Computed values

crystal  space group  case  theory  remark  theoretical bandgap energy [eV]  expt.
CaSe2  C2/c  -  HSE06 hybrid DFT  -  1.36  -
NiTa2Cl12  P-1  -3.6% uniaxial strain along [100]  PBEsol+DMFT  -  2.77  -
In3AuNd  I4mm  on the lattice of NdCuIn3  mBEEF  -  0.00  -
Ga5Ni2Pt2Ru  P4mm  at 6 GPa  vdW-DF-C09  -  0.00  -
Al2In4NAs5  P3m1  at 1.5 GPa  r2SCAN meta-GGA  -  0.00  -
CuCrTa2  P4/mmm  -  HISS  -  0.00  -
CoNbTi2Si4  Pmmm  -  DFT (PBEsol)  -  0.00  -
Co2Np  Fd-3m  -  DFT-LDA  -  0.00  -
NiCa4Se6  R-3c  -  r2SCANh  -  0.62  -
C6H12N3OP  R3m  at 2 GPa  HSE06+D3  -  5.45  -
zircon-type lutetium orthovanadate  I41/amd  +0.5% uniaxial strain along [110]  DD-PBE0  -  4.94  unstrained LuVO4 (I41/amd): band gap 3.87 eV (luminescence excitation spectra)
Al3MoTi4  P4/mmm  -  WC  -  0.00  -
CoIrSi  P4/nmm  -  DFT (PBEsol)  -  0.00  -
Ca4SbSe2Cl  I4/mmm  -  r2SCAN meta-GGA  -  1.59  -
BaGeBr6  Fm-3m  -  HSE06 hybrid DFT  -  1.80  -
KRbBrI  P4/mmm  -0.8% biaxial strain in the (110) plane  PBE0@PBE  -  5.92  -
C7H6ClNO4S  P-1  -0.5% uniaxial strain along [001]  HSE06+D3(BJ)  doubtful: the cell may not be fully relaxed  3.65  -
GaNi3  I4/mmm  +0.75% uniaxial strain along [110]  SOGGA11  -  0.00  unstrained GaNi3 (Cu3Au type, Pm-3m): band gap 0 eV (a metal, no gap)
Co5Cu  Cmmm  +2.25% biaxial strain in the (100) plane  HSE03  -  0.00  -
RuCaSrH6  F-43m  -  revPBE0  -  4.60  -
Ni2Ru3Mo5  Cm  -  HSE06 hybrid DFT  -  0.00  -
GaIn3As4  I4/mmm  at 1.5 GPa  HSE06 hybrid DFT  -  0.00  GaIn3As4 (alloy, F-43m) at ambient pressure: band gap 0.57 eV (13 K, photoluminescence)
GeHfO3  Pm-3m  at 6 GPa  MS-PBEl  -  1.66  -
ScAu5S4  P-1  -  GW (G0W0@HSE06)  -  0.86  -
C2H4Sb4  P21/c  -2% biaxial strain in the (010) plane  HSE12s  -  0.00  -
TaPb5Sb3O15  P3m1  -  BLYP  -  0.99  -
Zn4SiGe3O12  Cm  +3% biaxial strain in the (010) plane  evGW0@r2SCAN  -  5.88  -
FeSbTe  P21/c  +1.5% uniaxial strain along [100]  HSE06 hybrid DFT  -  0.75  -
V2Sb  I4/mmm  -  WC  -  0.00  -
CdAg2SiS2Se2  C2  -1.6% biaxial strain in the (001) plane  r2SCAN meta-GGA  -  1.12  -
urea (CH4N2O)  P-421m  at 3 GPa  HISS  -  7.68  CH4N2O (P-421m) at ambient pressure: optical gap 6.18 eV (optical data)
MnAl2Si  P63/mmc  -  PBEsol+DMFT  -  0.00  -